According to DFT (PBE), rutile germanium dioxide in P42/mnm, No. 136 has a volume of 9.8 Å³ per atom. In experiments on it, the volume is 9.26 Å³/atom (diffraction).

At the PET-OMAD-S (machine-learned potential) level, CaLi3 in Pm-3m, No. 221 shows a volume of 26.2 Å³ per atom.

According to DFT (PBEsol), antifluorite lithium selenide (under uniaxial strain of -1% in the [111] direction) has a volume of 17.5 Å³ per atom. In experiments on unstrained Li2Se (Fm-3m), the volume is 18.05 Å³/atom (diffraction).

According to r2SCAN meta-GGA, gold (4 GPa) has a volume of 17.1 Å³ per atom. In experiments on Au (Fm-3m) at ambient pressure, the volume is 16.96 Å³/atom (diffraction).

According to PET-OMat-S (machine-learned potential), AlInMgO4 in R3m, No. 160 has a volume of 11.5 Å³ per atom.

According to PET-MAD-S 1.6 (machine-learned potential), gallium antimonide has a volume of 28.9 Å³ per atom.

At the PET-OMAD-S (machine-learned potential) level, rock salt cesium fluoride shows a volume of 26.3 Å³ per atom. Measurements on CsF (Fm-3m) find a volume of 27.11 Å³/atom (diffraction).

At the DFT-LDA level, sinoite (disilicon dinitride oxide) (8 GPa) shows a volume of 10.9 Å³ per atom. When Si2N2O (Cmc21) at ambient pressure is measured, the volume is 11.76 Å³/atom (diffraction).

According to DFT (PBEsol), A15 V3Ge has a volume of 13.0 Å³ per atom. As measured, V3Ge (Pm-3n) has a volume of 13.69 Å³/atom (diffraction).

According to DFT (PBE), NiAl2 in Cmcm has a volume of 13.5 Å³ per atom.

At the SevenNet-l3i5 (machine-learned potential) level, AlScYN3 in P3m1, No. 156 ((0001) plane strained biaxially by -1%) shows a volume of 11.4 Å³ per atom.

According to DFT (PBE), cadmium dolomite (CdMgC2O6) has a volume of 10.7 Å³ per atom. Experiment gives it a volume of 10.30 Å³/atom (diffraction).

According to LAK, zinc selenide ((111) plane strained biaxially by +1%) has a volume of 24.2 Å³ per atom. When unstrained ZnSe (F-43m) is measured, the volume is 22.76 Å³/atom (diffraction).

At the DFT (PBEsol) level, Au2Sc in I4/mmm, No. 139 shows a volume of 17.8 Å³ per atom.

At the PET-OMat-S (machine-learned potential) level, Ti2CGe MAX phase in P63/mmc, No. 194 shows a volume of 13.4 Å³ per atom.

At the CHGNet 0.3.0 (machine-learned potential) level, Cs2AgSbCl6 double perovskite in Fm-3m (+2.4% biaxial strain in the (111) plane) shows a volume of 32.4 Å³ per atom. In experiments on unstrained Cs2AgSbCl6 (Fm-3m), the volume is 30.32 Å³/atom (213 K, diffraction).

At the r2SCAN meta-GGA level, CsCl-type GaCo shows a volume of 11.5 Å³ per atom. As measured, it has a volume of 11.98 Å³/atom (diffraction).

According to DFT (PBEsol), AlB2-type VB2 in P6/mmm has a volume of 7.7 Å³ per atom. As measured, VB2 (P6/mmm) has a volume of 7.93 Å³/atom (295 K, diffraction).

According to Vashishta (force field), β-cristobalite silica in I-42d, No. 122 ((001) plane strained biaxially by +1%) has a volume of 14.7 Å³ per atom. Experimentally, unstrained SiO2 (P3221) has a volume of 12.56 Å³/atom (diffraction).

At the PET-OMat-S (machine-learned potential) level, fluorite-type CoSi2 in Fm-3m (at 8 GPa) shows a volume of 12.4 Å³ per atom. Measurements on CoSi2 (Fm-3m) at ambient pressure find a volume of 12.87 Å³/atom (diffraction).

At the DFT (PBEsol) level, rock-salt NaF in Fm-3m (+1% uniaxial strain along [111]) shows a volume of 12.6 Å³ per atom. When unstrained NaF (Fm-3m) is measured, the volume is 12.44 Å³/atom (303 K, diffraction).

At the PET-OMAD-S (machine-learned potential) level, AlTaWTi in F-43m, No. 216 shows a volume of 16.0 Å³ per atom.

At the DFT (PBE) level, WTaC in R3m shows a volume of 13.3 Å³ per atom.

At the DFT-LDA level, matlockite-type BaFCl in P4/nmm, No. 129 (6 GPa) shows a volume of 19.9 Å³ per atom. When BaFCl (P4/nmm) at ambient pressure is measured, the volume is 23.25 Å³/atom (diffraction).